Computed values

As measured, CaF2 (Fm-3m) has a = 5.46 Å (fluorite, 298 K) and a density of 3.18 g/cm³ (CaF2 type). Within DFT (PBE), cubic calcium fluoride in Fm-3m is found to have a unit-cell parameter a of 5.510 Å, a crystallographic density Dx of 3.101 g/cm³ and an average nearest-neighbor distance of 2.386 Å. Within DFT (PBEsol), tetragonal Pb2HfTiO6 in P4mm is found to have a unit-cell parameter a of 5.624 Å, a c lattice constant of 4.192 Å, a crystallographic density Dx of 9.228 g/cm³, an average nearest-neighbor distance of 2.041 Å, a d_min(Ti–first shell) of 1.761 Å and a longest Ti bond length in the first coordination shell of 1.962 Å. Within DFT (PBE), a sheet of Sn3SSe5 is found to have a unit-cell parameter a of 6.640 Å, an average nearest-neighbor distance of 2.682 Å and an out-of-plane distance between the outermost atoms of 3.204 Å. Within DFT (PBE), rhombohedral MnP2FeO6 in R3 ((0001) biaxial strain, ε = -1%) is found to have a unit-cell parameter a of 5.567 Å, a c lattice constant of 17.20 Å, a crystallographic density Dx of 2.900 g/cm³, an average nearest-neighbor distance of 1.658 Å, a d_min(Mn–first shell) of 2.025 Å and a longest Mn bond length in the first coordination shell of 2.025 Å. Within rev-vdW-DF2, tetragonal SnGeO2 in P4/nmm is found to have a unit-cell parameter a of 3.730 Å, a c lattice constant of 9.223 Å, a crystallographic density Dx of 5.782 g/cm³, an average nearest-neighbor distance of 2.165 Å, a d_min(O–first shell) of 2.111 Å and a longest O bond length in the first coordination shell of 2.218 Å. Within DFT-LDA, orthorhombic Ti4CN3 in Pmmm ((010) biaxial strain, ε = -3%) is found to have a unit-cell parameter a of 2.882 Å, a b of 4.249 Å, a c lattice constant of 5.769 Å, a crystallographic density Dx of 5.770 g/cm³, an average nearest-neighbor distance of 2.037 Å and a d_min(C–first shell) of 2.037 Å. Within DFT (PBE), In2GaPSb2 in P3m1 is found to have a unit-cell parameter a of 4.432 Å, a c lattice constant of 10.89 Å, a crystallographic density Dx of 5.141 g/cm³ and an average nearest-neighbor distance of 2.649 Å. When MoP2 (C2/m) is measured, c = 7.472 Å (X-ray diffraction, on the paper's own axes). monoclinic molybdenum diphosphide in C2/m (-2% strain applied along the [010] axis) was studied in DFT (PBEsol), where its unit-cell parameter a equals 8.459 Å, its b equals 3.064 Å, its c lattice constant equals 7.483 Å, its crystallographic density Dx equals 6.190 g/cm³, its average nearest-neighbor distance equals 2.374 Å and its d_min(P–first shell) equals 2.194 Å. Within DFT (PBE), orthorhombic CrZn2Te3 in Imm2 (at 3 GPa) is found to have a unit-cell parameter a of 4.225 Å, a b of 12.91 Å, a c lattice constant of 6.181 Å, a crystallographic density Dx of 5.572 g/cm³, an average nearest-neighbor distance of 2.625 Å and a d_min(Te–first shell) of 2.619 Å. As measured, unstrained BaRuO3 (4H, P63/mmc) has a = 5.729, c = 9.5 Å. 4H-BaRuO3 in P63/mmc (+1.5% biaxial strain in the (0001) plane) was studied in DFT (PBEsol), where its unit-cell parameter a equals 5.789 Å, its c lattice constant equals 9.371 Å, its crystallographic density Dx equals 6.995 g/cm³, its average nearest-neighbor distance equals 2.171 Å, its d_min(O–first shell) equals 1.992 Å and its longest O bond length in the first coordination shell equals 1.994 Å. Experiment gives unstrained HfTiO4 (Pbcn) a density of 7.21 g/cm³. Within DFT (PBE), monoclinic hafnium titanate in Pc (-1% strain applied along the [100] axis) is found to have a unit-cell parameter a of 4.927 Å, a b of 5.002 Å, a c lattice constant of 5.379 Å, a crystallographic density Dx of 7.320 g/cm³, an average nearest-neighbor distance of 1.920 Å and a d_min(O–first shell) of 1.842 Å. Experiment gives unstrained CdIn2Se4 (tetragonal pseudocubic, P-42m) a density of 5.54 g/cm³. spinel CdIn2Se4 in Fd-3m (+0.8% uniaxial strain along [111]) was studied in DFT (PBE), where its unit-cell parameter a equals 11.59 Å, its crystallographic density Dx equals 5.613 g/cm³, its average nearest-neighbor distance equals 2.726 Å, its d_min(In–first shell) equals 2.789 Å, its longest In bond length in the first coordination shell equals 2.792 Å and its strain averaged over the two transverse directions equals -0.197 %. Within DFT (PBEsol), orthorhombic In3GaP3As in Pmm2 ((001) biaxial strain, ε = +2.4%) is found to have a unit-cell parameter a of 4.203 Å, a b of 8.437 Å, a c lattice constant of 5.657 Å, a crystallographic density Dx of 4.817 g/cm³, an average nearest-neighbor distance of 2.489 Å and a d_min(In–first shell) of 2.548 Å. Within DFT (PBE), orthorhombic Hf2Ti2CN3 in Pmm2 ((010) biaxial strain, ε = +1.5%) is found to have a unit-cell parameter a of 3.183 Å, a b of 4.422 Å, a c lattice constant of 6.346 Å, a crystallographic density Dx of 9.422 g/cm³, an average nearest-neighbor distance of 2.199 Å and a d_min(C–first shell) of 2.211 Å. Within DFT (r2SCAN), hexagonal HfMoN2 in P-6 is found to have a unit-cell parameter a of 5.233 Å, a c lattice constant of 5.820 Å, a crystallographic density Dx of 10.92 g/cm³ and an average nearest-neighbor distance of 2.087 Å. triclinic Sc3Mn2FeO9 in P-1 was studied in PBE+U, where its unit-cell parameter a equals 5.409 Å, its b equals 7.957 Å and its c lattice constant equals 8.808 Å.